Calculated properties

When MnPt₄ [I4/m, tetragonal] is calculated with DFT (r2SCAN), the bulk modulus is 227 GPa.
We ran DFT (r2SCAN) on Cu₃SbSe₄ [I4̄2m, tetragonal] and found that its energy of formation is -0.23 eV per atom. In the lab, it shows a formation enthalpy of -178.6 kJ/mol (298 K, EMF).
When the (10-12) surface of Fe2Co3Al [P-3m1] is calculated with DFT (r2SCAN), the work function is 4.82 eV.
When As [I4̄3m, cubic] is calculated with r²SCAN+rVV10, the volume is 31.6 Å³ per atom. Experimentally, As (R-3m) has a volume of 21.52 Å³/atom (299 K, diffraction).
When CeMgPt [P-62m] is calculated with r²SCAN+rVV10, the volume is 22.4 Å³ per atom. When it is measured, the volume is 22.70 Å³/atom (diffraction).
When BaMn₂F₆(112̄2) [P3̄1m, trigonal] is calculated with r²SCAN+U, the surface energy is 0.48 J/m².
When K₄Zr₅O₁₂(101̄1) [P3̄m1, trigonal] is calculated with DFT (r2SCAN), the surface energy is 0.96 J/m².
When HfCuSi2 [P4/nmm] is calculated with DFT (r2SCAN), the density is 8.22 g/cm³, the energy above competing phases is 8 meV/atom, the cohesive energy is 5.37 eV/atom and the states at Fermi level is 0.34 per eV per atom.